Calculated properties

## CoPd2 (Immm), double counting: fixed, kelvin: 600
r²SCAN+DMFT at 600 K with a fixed double counting, paramagnetic results
paramagnetic DMFT band gap: 0.0 eV
maximum persistent local moment μ_loc (one Cartesian component, paramagnetic DMFT): 1.80 μB
maximum DMFT instantaneous local moment √⟨m_z²⟩: 1.97 μB

## La3Cu3Sb4 (I-43d)
HSE06 results
theoretical band gap Eg: 0.54 eV

## BiCu3S3 (P212121)
HSE06 results
theoretical smallest direct band-gap energy Eg,dir: 1.86 eV
theoretical Eg (with SOC): 1.29 eV
experimental value: optical gap = 1.2 eV (direct forbidden Tauc fit, optical absorption); BiCu3S3 (P212121): smallest direct gap = 1.18 eV (film, 80 K, optical absorption onset)

## CuZr2O5 (P21/c)
r²SCAN+U+rVV10 results
heat of formation: -2.99 eV/atom

## ZrO2 (R-3)
r2SCAN results
total magnetic moment per atom: 0.00 μB/atom

## wurtzite-kesterite Ag2ZnSiS4, phosphorus dopant on a sulfur site
r²SCAN, against HSE06's band edges results
donor ionization energy: 2.57 eV
ionization energy of the deepest defect level, measured from the nearer band edge: 1.25 eV
dopant acceptor level above the VBM: 1.25 eV

## SrCaN (P3m1)
vdW-DF-cx results
total magnetic moment per atom: 0.00 μB/atom

## MgZnO2 (Pmc21)
HSE06 results
theoretical band gap Eg: 3.86 eV
experimental value: Mg0.5Zn0.5O (alloy): band gap = 4.5 eV (film)

## Mn2Co3Sb2 (R3m)
r2SCAN results
ρ_calc: 8.69 g cm⁻³
E_compound − E_competing phases: 27 meV per atom
atomization energy per atom: 3.82 eV/atom
electronic density of states at the Fermi level N(EF): 0.30 per eV per atom

## MoSi7Se8S7Cl (100) (P1)
r²SCAN+rVV10 results
specific surface energy: 0.11 J/m^2

## PdPtBi2Sb2 (P21)
r2SCAN results
ρ_calc: 10.86 g cm⁻³
E_compound − E_competing phases: 48 meV per atom
atomization energy per atom: 3.55 eV/atom
electronic density of states at the Fermi level N(EF): 0.27 per eV per atom

## Zn2GaSbN4 (P-3m1)
r²SCAN+rVV10 results
total magnetic moment per atom: 0.00 μB/atom

## Li3Mg2Be2Al3S10 (I-42d), neutral Mg vacancy, Mg-rich
r2SCAN results
defect formation enthalpy ΔHf: 6.29 eV

## KPtGa4Ge2 (103) (P4/mmm)
r²SCAN+rVV10 results
specific surface energy: 0.75 J/m^2

## AgHBrF (Cmc21), start: r²SCAN
G₀W₀@r²SCAN results
minimum direct band gap Eg (G0W0 on r2SCAN): 3.69 eV
difference between the direct and fundamental band gaps (G0W0 from r2SCAN): 0.00 eV

## BaAgTeF (P4/nmm)
HSE06 results
remark: or more
HSE06-calculated hole mass mh along the highest-mass direction: 50 m_0

## PbHf2O6 (P321)
r2SCAN results
ρ_calc: 9.50 g cm⁻³
atomization energy per atom: 6.38 eV/atom

## TiMnCo2Sb2 (I-42d)
r2SCAN results
largest local moment: 3.74 μB
magnetisation μ0M: 0.35 T
magnitude of the spin polarization at the Fermi level: 100 %
energy of the lowest non-ferromagnetic order relative to the ferromagnetic state: 57 meV per magnetic atom

## Li12CH16 (I-43m)
r2SCAN results
ρ_calc: 0.70 g cm⁻³
E_compound − E_competing phases: 95 meV per atom
atomization energy per atom: 2.54 eV/atom

## Na2MoO4 (010) (Pnma)
r2SCAN results
specific surface energy: 0.31 J/m^2

## YNi4Ge (P-6m2)
r2SCAN results
rigidity modulus: 71 GPa
Young's modulus: 186 GPa

## Li2CdSiS4 (C2)
r2SCAN results
volume: 21.0 Å3/atom

## La2NiGeO6 (P21/c)
r²SCAN+U results
volume: 11.8 Å3/atom

## CaSn2Te3 (P-3m1)
r2SCAN results
volume: 32.8 Å3/atom